Ba2Ca2SbBiS (I4mm); LDA; average volume per atom: 33.6 Å³ per atom
CdPb2SeTe2 (Imm2); r²SCAN; average volume per atom: 30.8 Å³ per atom
Ni6AuAg3InSn (P3m1); PET-OMat-S (machine-learned potential); average volume per atom: 16.3 Å³ per atom
Pt (P63/mmc); PBEsol; average volume per atom: 15.1 Å³ per atom; vs expt.: Pt (Fm-3m): volume = 15.08 Å³/atom (diffraction)
Ru2ZrSc (Fm-3m); SevenNet-0 (machine-learned potential); average volume per atom: 17.1 Å³ per atom
AgCuSb (I4/mmm); PBEsol; average volume per atom: 18.2 Å³ per atom
Ni4PtFeMn4 (P4/m); r²SCAN; average volume per atom: 12.7 Å³ per atom
Pd3PtGe2Si2 (P4mm); PBEsol; average volume per atom: 14.8 Å³ per atom